DFT results

formula  symmetry  system  measured  theory  remark  calculated band gap [eV]
CsSnI2Br  Pmmm, #47  -  CsSnI2Br (phase not stated): optical gap = 1.37 eV (Tauc plot)  PBEsol  -  1.4
TiSe2  P63mc  -1.6% biaxial strain in the (0001) plane  unstrained TiSe2 (1T, normal state (1x1x1), P-3m1): band gap = 0.08 eV (300 K, ARPES)  HSE06+D3(BJ)  -  0.0
AuCl3 (gold trichloride)  P21/c, #14  -  -  HSE06@PBE  -  2.5
Co3Ni3Cu  Cm, #8  in the Co3Pt3Cu lattice  -  PBEsol  -  0.0
ordered In0.75Al0.25P0.5Sb0.5  P3m1, #156  -0.5% (10-10) biaxial strain  -  PBEsol  -  0.0
Hf2MoSiC4  P3m1  -  -  PBEsol+DMFT  -  0.0
Ga6SbN2As5  Cm, #8  -  -  TPSS  doubtful: the gap is so narrow that the bands may be crossed or inverted  0.0
AlB2 (aluminum diboride)  P6/mmm, #191  -  -  LDA  -  0.0
Nb2MoGe2  P4/mbm, #127  -  -  AM05  -  0.0
infinite-layer LaNiO2  -  -  -  HSE06  -  0.0
Nb4O5  P42/nmc, #137  -2.4% (110) biaxial strain  -  PBEsol+DMFT  -  0.0
Mg2CoCu3O6  Pm  spins parallel  -  LDA  -  0.0
V2WFe2  R-3m, #166  -  -  PBEsol+DMFT  -  0.0
Cu2Cr3TaS8  R-3m, #166  120° magnetically ordered state  -  HISS  doubtful  0.5
PbSnTeSe  Pmm2  -  -  optB88-vdW  doubtful: the gap is so narrow that the bands may be crossed or inverted  0.0
Zr3S4SeTe  P3m1  -  -  HSE06+D3(BJ)  -  0.0
ordered In0.2Al0.4Ga0.4Sb0.6As0.4  Cm, #8  -  -  HSE06  -  0.6
Pd4Ag2AlZn  P4/mmm, #123  -  -  HSE06  -  0.0
C10H10Cl4N2Pt  C2/m  at 6 GPa  -  DD-r2SCANH  -  2.9
V2MoNi  P4/mmm  at 6 GPa  -  HSE06  -  0.0
KTlAu2I4  I222, #23  -2.4% (010) biaxial strain  -  MN12-SX  -  3.4
BaInVF6  P3m1, #156  spin spiral with a rotation angle of 120°  -  PBEsol  doubtful: the gap is so narrow that the bands may be crossed or inverted  0.1
A7 phosphorus  -  ε_[1-100] = +1%, uniaxial  unstrained P (black phosphorus (orthorhombic), Cmce): band gap = 0.33 eV (4.4 K, scanning tunneling spectroscopy)  HSE06+D3(BJ)  -  0.0
C2As2F12N2Te4  P21/c, #14  -  -  PBEsol  -  1.6